First-principles data

DFT-r2SCAN run on GaAl3N4 in Amm2 finished: volume = 11 A^3/atom
DFT-r2SCAN run on Ti2NAs in R3m finished: volume = 13 A^3/atom
SG4 run on Hf2SiO in P63/mmc, +1.5% biaxial strain in the (0001) plane finished: volume = 14 A^3/atom
DFT-r2SCAN run on Fr2LuAgBr6 in Fm-3m, +0.75% uniaxial strain along [110] finished: volume = 35 A^3/atom
vdW-DF run on strontium plumbate in C2/m finished: volume = 18 A^3/atom; vs measured: SrPbO3 (Pnma): volume 14.54 Å³/atom (diffraction)
DFT (LDA) run on InGaPBi in Cc finished: volume = 27 A^3/atom
GAM run on SnAg4Co in C2/m finished: volume = 18 A^3/atom
DFT-r2SCAN run on LaCd2S3 in P-3m1 finished: volume = 22 A^3/atom
vdW-DF2 run on GaAl3PAs3 in Cm finished: volume = 25 A^3/atom
DFT (LDA) run on RhYTe in F-43m, (111) in-plane biaxial strain of -2.4% finished: volume = 21 A^3/atom
DFT-r2SCAN run on ZrTaC in P31m finished: volume = 15 A^3/atom
PBEsol+D3 run on BaAg2GeS2Te2 in C2 finished: volume = 25 A^3/atom
DFT (LDA) run on GaCoMn2 in F-43m (remark: doubtful) finished: volume = 11 A^3/atom
DFT-r2SCAN run on CuAuCs4As2 in C2/m, under uniaxial strain of -1.5% in the [100] direction finished: volume = 36 A^3/atom
EAM (force field) run on CuMg2 in P63/mmc finished: volume = 19 A^3/atom; vs measured: CuMg2 (Fddd): volume 18.22 Å³/atom (diffraction)
DFT-PBEsol run on MgCuGa in I4mm finished: volume = 16 A^3/atom
DFT-HSE06 run on L12 TiAl3 in Pm-3m, +0.5% biaxial strain in the (001) plane finished: volume = 16 A^3/atom
PET-OMat-S (machine-learned potential) run on AlNi4Lu in F-43m finished: volume = 13 A^3/atom
DFT-r2SCAN run on GeSi6C in R3m, under uniaxial strain of +2.4% in the [1-100] direction finished: volume = 18 A^3/atom
PET-OMat-S (machine-learned potential) run on TiSiC2 in P-4m2 finished: volume = 12 A^3/atom
PET-MAD-S 1.6 (machine-learned potential) run on Sn2Ge5Pb in R3m finished: volume = 28 A^3/atom
DFT-PBEsol run on Sn2GeSi5 in P-42m, +4.5% uniaxial strain along [110] finished: volume = 24 A^3/atom
DFT-PBEsol run on ordered Cd0.875Hg0.125Te in P3m1 finished: volume = 34 A^3/atom
DFT-r2SCAN run on ScSr2SbO6 in C2/m finished: volume = 13 A^3/atom